| crystal | symmetry | system | theory | result | lab value |
|---|---|---|---|---|---|
| O2V(R) | - | - | r2SCAN | density of states within about 0.2 eV of the Fermi energy 0.451 states/eV per atom; spin polarization near EF 100 %; largest local magnetic moment (spin contribution) 0.888 μ_B | - |
| ordered ZrS1.5Se0.5 | - | isolated sheet, +0.8% in-plane biaxial strain | HSE06 | computed band gap 1.80 eV | - |
| InGaAl2N4 | Cm | - | PBEsol | atomic volume 11.9 A^3/atom | - |
| TaVN2 | P-6 | +0.75% uniaxial strain along [0001] | SevenNet-0 (machine-learned potential) | atomic volume 10.6 A^3/atom | - |
| rhombohedral CdCl2 | R-3m | biaxially strained by +2% in the (0001) plane | LDA | computed lowest direct bandgap 3.092 eV | unstrained CdCl2 (R-3m): band gap 6.4 eV (single crystal, near-normal-incidence reflectance) |
| corundum-type In2O3 | R-3c | biaxially strained by +2% in the (11-20) plane | SCAN | computed band gap 1.53 eV | unstrained In2O3 (corundum type, R-3c): band gap 3.0 eV (approximate) |
| trigonal Au2Ge2Te5 | P3m1 | P3m1 ordering, 14% unlike pairs | PBEsol | density of states within about 0.4 eV of the Fermi energy 0.418 states/eV per atom; E − E(P-3m1 order, 29% unlike pairs) -10.26 meV atom⁻¹ | - |
| hexagonal N2TaW | P-6m2 | biaxially strained by -2.25% in the (10-10) plane | r2SCAN | density of states within about 0.2 eV of the Fermi energy 0.399 states/eV per atom; mean Fermi speed 5.588 10⁵ m/s | - |